Ga2AlN3 (P3m1), -1% biaxial strain in the (0001) plane
functional: GW (G₀W₀@HSE06)
computed E_g^dir: 4.434 eV
experiment: Ga2AlN3 (alloy, P63mc): band gap = 4.09 eV (film, photoluminescence peak)

Cu2MoO4 (C2/c)
functional: HSE06
computed E_g^dir: 2.068 eV

AlPO4 (Cmcm)
functional: evGW0@r²SCAN
computed E_g^dir: 8.942 eV

BeCaO2 (I-42d), +1.5% biaxial strain in the (001) plane, other dimensions held
functional: DD-PBE0
computed E_g^dir: 7.316 eV
median optical excitation energy: 12.24 eV

HgBr (I4/mmm), on the lattice of HgCl
functional: rev-vdW-DF2
computed E_g^dir: 2.329 eV

HfTi2PtSe8 (P2/m), +3.6% shear strain between [100] and [010]
functional: LAK
remark: doubtful: the gap is so narrow that the bands may be crossed or inverted
computed E_g^dir: 0.136 eV

orthorhombic BaCu2Se2, +2.4% biaxial strain in the (001) plane
functional: PBEsol
computed E_g^dir: 0.515 eV
experiment: unstrained BaCu2Se2 (Pnma): band gap = 1.63 eV (diffuse reflectance)

C5H4N2O2 (P2_1/m), at 1 GPa
functional: DD-r²SCANH
computed E_g^dir: 6.094 eV

Sb2S3 (R-3c), on the lattice of Sb2Se3
functional: PBE0
computed E_g^dir: 2.377 eV
experiment: unstrained Sb2S3 (Pnma): smallest direct gap = 1.72 eV (single crystal, direct, optical absorption)

ordered Mg0.5Zn0.5PbTe2 (P3m1)
functional: r²SCAN0
computed E_g^dir: 2.595 eV

RbLaSe2 (R-3m), on the lattice of RbLaS2
functional: WC
computed E_g^dir: 2.248 eV

PbSrPBr (R3m), +0.5% uniaxial strain along [1-100]
functional: HSE06
computed E_g^dir: 1.981 eV

Cs2PbF2I4 (I4/mmm)
functional: HSE06
computed E_g^dir: 1.303 eV

Sr3MoO6 (C2/m), at 20 GPa
functional: GW (G₀W₀@r²SCAN)
computed E_g^dir: 4.436 eV
median optical excitation energy: 10.13 eV

HfSSe (P6_3mc), +1.5% uniaxial strain along [1-100], other dimensions held
functional: HSE06
computed E_g^dir: 2.348 eV

PbGe3SSe3 (Cm)
functional: HSE06
computed E_g^dir: 0.544 eV

Cu2BiAlSe4 (I-42m)
functional: PBE0
computed E_g^dir: 2.163 eV
median optical excitation energy: 5.736 eV

C6Br4O6Ru2 (C2/m), at 2 GPa
functional: PBE0
computed E_g^dir: 4.245 eV

MgAuCl3 (R-3), on the lattice of MgAgCl3
functional: HSE06
computed E_g^dir: 3.720 eV

Ba2GeTe3 (P-3m1), on the lattice of Ba2SnTe3
functional: HSE06
computed E_g^dir: 1.850 eV
modulus of rigidity (Hill average): 18.29 GPa
modulus of elasticity (Hill average): 44.92 GPa
second-order elastic constant C11: 49.15 GPa
second-order elastic constant C12: 12.08 GPa
second-order elastic constant C13: 19.44 GPa

Mg2CdSnO4 (Imm2)
functional: LMBJ
computed E_g^dir: 2.870 eV

C2H4N2Te2 (P2_1/c)
functional: MN12-SX
computed E_g^dir: 1.908 eV

CO2 (P4_2/mnm), at 4 GPa
functional: GW (G₀W₀@PBE)
computed E_g^dir: 11.09 eV

C6N4 (P2_1/c)
functional: HSE06+D3(BJ)
computed E_g^dir: 3.279 eV
modulus of rigidity (Hill average): 4.64 GPa
modulus of elasticity (Hill average): 11.61 GPa
Poisson's ratio (Hill): 0.251

ordered MoS0.5Se0.5Te (P3m1)
functional: HSE06
computed E_g^dir: 0.466 eV

C3H9ISn (P2_1/m)
functional: rVV10
computed E_g^dir: 3.587 eV

Ca6SO2Br6 (P-31m)
functional: MGGAC
computed E_g^dir: 4.586 eV

La2CF2 (R-3m)
functional: r²SCAN+D3(BJ)
computed E_g^dir: 1.041 eV

PdNb2S6 (C2/m), +2% uniaxial strain along [010], other dimensions held
functional: HSE06+D3(BJ)
remark: doubtful
computed E_g^dir: 0.735 eV

C10H10O4Te2 (P-1), at 1 GPa
functional: evGW0@r²SCAN
computed E_g^dir: 4.955 eV

C16H14IN3Te2 (P1)
functional: HSEsol
computed E_g^dir: 3.014 eV

Rb2PdF3I (Amm2)
functional: HSEsol
computed E_g^dir: 2.079 eV